Experimentally, undoped LaSF (tetragonal, PbFCl type, P4/nmm) has an optical gap of 3.0 eV (diffuse reflectance). With DFT-HSE06, we obtain for O substituting for F in LaSF [Pnma] (1 in 8) a calculated widest band gap in the vicinity of the Fermi level of 2.304 eV, a calculated energy gap between occupied and unoccupied states of 1.762 eV, a total spin moment per cell of 1 μ_B and a largest local magnetic moment (spin contribution) of 0.345 μ_B. Calculations on the point defect N_O (next to 2 Sc and 1 Ta) in NbO₈Sc₂Ta [Immm] (dopant: N, 12.5%) with DFT-HSE06 yield a calculated widest band gap in the vicinity of the Fermi level of 1.534 eV, a calculated energy gap between occupied and unoccupied states of 1.534 eV, a total spin moment per cell of 1 μ_B and a largest local magnetic moment (spin contribution) of 0.634 μ_B. Calculations on the neutral point defect V_Ga (site 4 of 4) in Al₄Ga₄SSe₇ [P3m1] (48-site supercell) with HSE06+D3(BJ) yield a calculated widest band gap in the vicinity of the Fermi level of 1.597 eV and a calculated energy gap between occupied and unoccupied states of 0.000 eV. In the lab, undoped GeSe (Pnma) shows a band gap of 1.2 eV (optical). Calculations on the point defect Br_Se in α-germanium selenide [Pnma] (1 out of 16) with DFT-HSE06 yield a calculated widest band gap in the vicinity of the Fermi level of 1.066 eV and a calculated energy gap between occupied and unoccupied states of 0.000 eV. Calculations on BrFOSn₂ [C2/m] with DFT-r2SCAN yield a calculated widest band gap in the vicinity of the Fermi level of 1.971 eV and a calculated energy gap between occupied and unoccupied states of 1.971 eV. Calculations on the neutral point defect V_Te in GePtTe [P2₁3] (24-site supercell) with DFT-HSE06 yield a calculated widest band gap in the vicinity of the Fermi level of 0.375 eV and a calculated energy gap between occupied and unoccupied states of 0.375 eV. Calculations on Ge substituting for P (site 2 of 2) in GaAl6P4As3 [Imm2] (1 in 8) with DFT-HSE06 yield a calculated widest band gap in the vicinity of the Fermi level of 1.339 eV and a calculated energy gap between occupied and unoccupied states of 0.000 eV. With DFT-r2SCAN, we obtain for the neutral point defect V_Al in Al₂InN₆Sc₃ [P3̄m1] (48-site supercell) (remark: doubtful: the moment doesn't fit the electron count, so bands are partly filled on this k-mesh) a calculated widest band gap in the vicinity of the Fermi level of 1.500 eV and a calculated energy gap between occupied and unoccupied states of 0.000 eV. Calculations on the point defect As_Al in sodalite-type tetracalcium trialuminate (dopant: As, 8.33%) with r2SCAN0 yield a calculated widest band gap in the vicinity of the Fermi level of 5.457 eV and a calculated energy gap between occupied and unoccupied states of 5.457 eV. In the lab, SnS (Pnma) shows a band gap of 1.1 eV. Calculations on SnS [P21/m] with DD-r2SCANH yield a calculated widest band gap in the vicinity of the Fermi level of 0.675 eV and a calculated energy gap between occupied and unoccupied states of 0.675 eV. Experimentally, undoped YVO4 (I41/amd) has a band gap of 3.8 eV. With PBEsol+U, we obtain for the point defect Gd_Y in scheelite-type yttrium orthovanadate (1 out of 4) a calculated widest band gap in the vicinity of the Fermi level of 3.133 eV and a calculated energy gap between occupied and unoccupied states of 3.133 eV. Calculations on the point defect Be_Mg in Hg₂MgTe₃ [Imm2] (1 out of 5) with DFT-HSE06 yield a calculated widest band gap in the vicinity of the Fermi level of 0.928 eV and a calculated energy gap between occupied and unoccupied states of 0.928 eV. With DFT-HSE06, we obtain for Pb substituting for Bi in MnBiNbO5 [P1] (1 in 4) a calculated widest band gap in the vicinity of the Fermi level of 2.538 eV, a calculated energy gap between occupied and unoccupied states of 2.538 eV, a total spin moment per cell of 1 μ_B and a largest local magnetic moment (spin contribution) of 4.375 μ_B. With DFT-HSE06, we obtain for the point defect Cl_F in F₃HLi₄ [Pm3̄m] (1 out of 12) a calculated widest band gap in the vicinity of the Fermi level of 7.957 eV and a calculated energy gap between occupied and unoccupied states of 7.957 eV. With DFT-HSE06, we obtain for ordered Hg₀.₂₅Zn₀.₇₅Se [Pmn2₁] a calculated widest band gap in the vicinity of the Fermi level of 1.661 eV and a calculated energy gap between occupied and unoccupied states of 1.661 eV. Calculations on the point defect Pd_Bi in bismuth oxyselenide [I4/mmm] (1 out of 10) with r2SCAN+rVV10 yield a calculated widest band gap in the vicinity of the Fermi level of 1.118 eV and a calculated energy gap between occupied and unoccupied states of 0.000 eV.